With DFT (PBEsol), we obtain for monoclinic Pt2F5 (#15) a cell volume per atom of 15.0 Å³/atom.
Calculations on InAl3N3As (P3m1) with MACE-MPA-0 (machine-learned potential) yield a cell volume per atom of 14.4 Å³/atom.
Calculations on triclinic C10H8Br2Cl2N2Pt (#2) with HSE06+D3(BJ) yield a computed E_gap of 3.33 eV.
With DFT (PBEsol), we obtain for monoclinic Si2GeC3 (#8) (under biaxial strain of +1.6% in the (100) plane) a directionally averaged hole effective mass (harmonic mean) of 0.682 m0, an elastic strain energy of 8.713 meV atom⁻¹ and a mean in-plane normal stress in the tension-positive convention of 8.381 GPa.
Calculations on cubic NaCrF6 (#225) with DFT (r2SCAN) (remark: doubtful: the average over energy may be far from the value at the Fermi level itself, and can even change the other way) yield a mean density of states in a window of roughly ±0.2 eV centred on EF of 0.958 states/eV per atom.
With DFT (PBEsol), we obtain for Pb2CdSeO6 (Fm-3m) a CBM effective mass of 0.31 m0.
Calculations on tetragonal Mo10CuNiAl4 (#121) with N12 yield a mean density of states in a window of roughly ±0.4 eV centred on EF of 0.662 states/eV per atom.
Calculations on tetragonal Sr3AsClBr2 (#123) (under biaxial strain of -0.5% in the (001) plane) with MACE-MPA-0 (machine-learned potential) yield an elastic strain energy of 0.465 meV atom⁻¹ and a mean in-plane normal stress in the tension-positive convention of -0.434 GPa.
With DFT (PBEsol), we obtain for tetragonal FeRh4ZnIn2 (#123) a G_Hill of 74.01 GPa, an E_Hill of 196.9 GPa, a c11 of 307.2 GPa, a c12 of 113.8 GPa, a c13 of 159.1 GPa and a c33 of 260.3 GPa.
With hybrid DFT (HSE06), we obtain for hexagonal IrNi5 (#189) (external pressure of 16 GPa) (remark: doubtful: the cells may be in different spin or electronic states, so their differences needn't come from the stated change) a total magnetic moment per atom of 0.82 Bohr magnetons per atom.
With HSE06+D3(BJ), we obtain for orthorhombic AgC2N3 (#63) a CBM effective mass of 0.41 m0.
Calculations on tetragonal Nb2CoCu (#139) with DFT (r2SCAN) yield a cell volume per atom of 14.4 Å³/atom.
Calculations on cubic ScSn2TaO6 (#225) with TPSS yield a cell volume per atom of 13.4 Å³/atom.
With PET-OMat-S (machine-learned potential), we obtain for tetragonal Ti2FeIr2PdAl2 (#115) a c44 of 107.6 GPa, a Hill-averaged Poisson ratio of 0.365, a longitudinal wave speed cL in a polycrystal of 5.193 km s⁻¹, a vt (polycrystal) of 2.394 km s⁻¹ and a Debye temperature ΘD from the average sound velocity of 332.1 K.
Calculations on H8NC3Cl (P21/c) (+2.4% uniaxial strain along [010]) with DFT-LDA yield a computed Eg (direct) of 5.445 eV.
Calculations on HfO2 (Pbcn) with MS-PBEl yield a cell volume per atom of 12.3 Å³/atom. As measured, HfO2 (P21/c) has a volume of 11.53 Å³/atom (diffraction).